DFT results

We ran optB88-vdW on ordered Cs₀.₇₅Rb₀.₂₅H (space group Pm3̄m) and found that its volume is 30.8 Å³/atom.
When GeO₄Ti (space group P2₁/c) is calculated with MACE-MPA-0+D3(BJ) (machine-learned potential), the volume is 10.0 Å³/atom.
When ordered Sc₀.₅Al₀.₅N (space group P3m1) is calculated with PBE, the volume is 12.6 Å³/atom.
When barium lanthanum tantalum oxide (Ba₂LaTaO₆) (space group C2/m) is calculated with SevenNet-0 (machine-learned potential), the volume is 16.6 Å³/atom.
We ran PBEsol on tungsten titanium oxide (WTiO₄) (space group P2₁/c) and found that its volume is 10.8 Å³/atom.
When GePbSe₂ (space group P2₁/m) is calculated with rVV10, the volume is 27.9 Å³/atom.
When magnesium manganese oxide (Mg₂Mn₃O₈) (space group C2/m) is calculated with r2SCAN, the volume is 10.1 Å³/atom.
When zirconium tungsten carbide (ZrWC) (space group P3m1) is calculated with PET-MAD-S 1.6 (machine-learned potential), the volume is 14.3 Å³/atom.
We ran PBE on Cs2GaBSe6 (space group P21) and found that its volume is 33.3 Å³/atom.
When NPW (space group P3m1) is calculated with r2SCAN, the volume is 12.3 Å³/atom.
We ran PBEsol on ordered Sn₀.₅Ge₀.₅F₂ (space group C222₁) and found that its volume is 16.6 Å³/atom.
We ran PBE+D3(BJ) on MoSTe (space group Cm) and found that its volume is 21.0 Å³/atom.
When Hf2GeSiO8 (space group I-4m2) is calculated with PBE, the volume is 11.4 Å³/atom.
We ran SevenNet-0 (machine-learned potential) on hafnium silicide (Hf₃Si₂) (space group P4/mbm) and found that its volume is 18.2 Å³/atom.
We ran PET-OMat-S (machine-learned potential) on ordered Al₀.₅Ga₀.₅As₀.₅Sb₀.₅ (space group Pm) and found that its volume is 26.9 Å³/atom.
We ran MACE-MPA-0 (machine-learned potential) on Hf₄O₁₆Si₂SnTi (space group P4̄m2) and found that its volume is 12.0 Å³/atom.
We ran PBEsol on tantalum vanadium carbide (Ta₄VC₅) (space group Immm) and found that its volume is 10.6 Å³/atom.
We ran r2SCAN on GeSi₃TiV (space group C222) and found that its volume is 13.7 Å³/atom.
When platinum nickel silicide (PtNi₃Si₄) (space group Pm) is calculated with PBEsol, the volume is 12.6 Å³/atom.
We ran MACE-MPA-0 (machine-learned potential) on cubic ZnIn2S4 (space group Fd-3m) and found that its volume is 22.0 Å³/atom. In experiments on it, the volume is 21.21 Å³/atom (diffraction).
When intermetallic PdCuSn₂ (space group R3) is calculated with r2SCAN, the volume is 19.5 Å³/atom.
When AgAl (space group R-3m) is calculated with PET-OMat-S (machine-learned potential), the volume is 17.1 Å³/atom. In experiments on it, the volume is 17.18 Å³/atom (diffraction).
We ran r2SCAN on Th2Al (space group I4/mcm) and found that its volume is 28.2 Å³/atom.
We ran PBE on ordered Hf₀.₅Ti₀.₅MoC₂ (space group C2/m) and found that its volume is 10.8 Å³/atom.
When CLi₂O₃ (space group C2/m) is calculated with PBE, the volume is 9.4 Å³/atom. Experimentally, CLi2O3 (C2/c) has a volume of 9.88 Å³/atom (diffraction).
We ran MACE-MPA-0 (machine-learned potential) on NbGa3 (space group I4/mmm) and found that its volume is 15.8 Å³/atom. In the lab, it shows a volume of 15.65 Å³/atom (293 K, diffraction).
We ran PBE+D3(BJ) on indium sulfide (InS) (space group P6₃/mmc) and found that its volume is 26.1 Å³/atom. When InS (Pnnm) is measured, the volume is 23.29 Å³/atom (diffraction).
When ordered ZnS₀.₅Se₀.₅ (space group Pmc2₁) is calculated with LDA, the volume is 19.9 Å³/atom.
We ran LDA on ordered Cs₀.₅K₀.₅AgO (space group Immm) and found that its volume is 23.1 Å³/atom.
When GeO2 (space group P6422) is calculated with MACE-MPA-0 (machine-learned potential), the volume is 16.8 Å³/atom. When GeO2 (P42/mnm) is measured, the volume is 9.26 Å³/atom (diffraction).
When intermetallic Lu₂Pd₂In (space group P4/mbm) is calculated with PET-OMat-S (machine-learned potential), the volume is 21.2 Å³/atom.
When ordered BiOI₀.₂₅Br₀.₇₅ (space group Pm) is calculated with PBEsol, the volume is 22.3 Å³/atom.